The (0 0 1) face of cubic manganese monogermanide (MnGe) [P213, #198] (9.4 Å thick layer) was studied in PBEsol, where its near-EF spin polarization equals 8.92 % and its largest local spin magnetic moment μ_spin equals 2.820 μB. Within PBEsol, the tetragonal TiTaRu2 (1 1 0) surface [P4/mmm, #123] (4.4 Å thick layer) is found to have a theoretical band-gap energy of 0.0 eV. orthorhombic ordered Si0.5Ge0.5 [Pmma, #51] was studied in PBE, where its length of lattice vector a equals 3.974 angstrom, its lattice parameter b equals 3.964 angstrom and its c-axis length equals 11.22 angstrom. tetragonal ordered In0.5Al0.5P [P-4m2, #115] was studied in PBE0@PBE, where its theoretical largest spacing between adjacent energy levels near the Fermi level equals 2.928 eV and its theoretical occupied-unoccupied gap equals 2.928 eV. Measurements on In0.5Al0.5P (zincblende random alloy, F-43m) find a smallest direct gap of 2.6 eV (film, low-temperature optical absorption). Within LDA, orthorhombic Hf2Al3 [Fdd2, #43] (remark: doubtful: it includes the strain energy of another functional's geometry) is found to have an enthalpy of formation of -0.4 eV per atom. Within r²SCAN, S substituting for P (site 2 of 3) in Al4P3Sb [P1] (1 in 12) is found to have a substitutional energy of 0.3 eV. Within PBEsol, a neutral Th-on-Ru antisite in ThRu2 [I41/amd] (under +1% of biaxial strain in the (001) plane, 24-atom cell) is found to have a D(E) averaged from about 0.4 eV below to about 0.4 eV above EF of 1.048 states/eV per atom. Within r²SCAN, the (10-10) surface of NiAs-type SnCu [P63/mmc] (10.7 Å film) is found to have a γ_surf of 0.9 J/m2. Within PBEsol, Si3CGe2 [I-4m2] is found to have an enthalpy of formation of 0.3 eV per atom. Within PET-OMat-S (machine-learned potential), tetragonal IrRhNiAl3 [P4mm, #99] is found to have a bulk modulus B0 of 190 GPa. Within r²SCAN, the tetragonal Zr2CO (1 1 0) surface [P4/mmm, #123] (6.9 Å thick layer) is found to have an E_vac − EF of 2.5 eV. A two-dimensional structure of orthorhombic Sn2AsBr [Pmn21, #31] (layer count 1) was studied in LDA, where its theoretical band-gap energy equals 0.6 eV. Within PBEsol, the (001) surface of PdNi2 [C2/c] (4.2 Å film) is found to have an average distance from each atom to its closest neighbor of 2.458 angstrom, a distance between the top and bottom atomic planes of the slab of 2.260 angstrom and a shortest interatomic contact of 2.407 angstrom. the rhombohedral GeSnPCl (11-20) surface [R3m, #160] (7.8 Å thick layer) was studied in PBE, where its E_vac − E_CBM equals 4.2 eV. A neutral S-site vacancy (VS) (site 1 of 4) in trigonal Zn6S4SeTe [P3m1, #156] (36-atom supercell, elemental reference states) was studied in PBE+D3(BJ) (remark: doubtful: it includes the strain energy of another functional's geometry), where its ΔEf equals 4.6 eV. The (11-20) face of rhombohedral zinc germanium nitride (ZnGeN2) [R3m, #160] (9.6 Å thick layer) was studied in PBEsol, where its E_vac − E_CBM equals 5.0 eV. Within BLYP, Sc3In2Ga3BAl3N12 [P3] (remark: doubtful: it includes the strain energy of another functional's geometry) is found to have an enthalpy of formation of -1.0 eV per atom. the tetragonal TiRuO4 (1 1 0) surface [I41md, #109] (9.3 Å thick layer) was studied in PBEsol, where its theoretical band-gap energy equals 0.0 eV. Within PBE, neutral H at an interstitial site (H_i) in orthorhombic nickel monoboride (NiB) [Cmcm, #63] (24-atom supercell) is found to have a largest displacement magnitude among host-lattice atoms of 0.078 angstrom. A two-dimensional structure of tetradymite-type Sb2SeTe2 (layer count 1) was studied in PET-OMAD-S+D3(BJ) (machine-learned potential), where its cleavage energy equals 0.7 J/m2. chalcopyrite ZnSiP2 [I-42d] was studied in PBE, where its enthalpy of formation equals -0.3 eV per atom. Measurements on it find a formation enthalpy of -123.9 kJ/mol. Within PBE, Rb2CdI2Cl2 [I4/mmm] is found to have an enthalpy of formation of -1.5 eV per atom. the hexagonal GaNbC2 (10-10) surface [P63mc, #186] (11.9 Å thick layer) was studied in PBE, where its average distance from each atom to its closest neighbor equals 1.993 angstrom, its distance between the top and bottom atomic planes of the slab equals 11.06 angstrom and its shortest interatomic contact equals 1.852 angstrom. the hexagonal ScAuGe (10-10) surface [P63mc, #186] (7.5 Å thick layer) was studied in r²SCAN, where its D(E) averaged from about 0.2 eV below to about 0.2 eV above EF equals 0.580 states/eV per atom.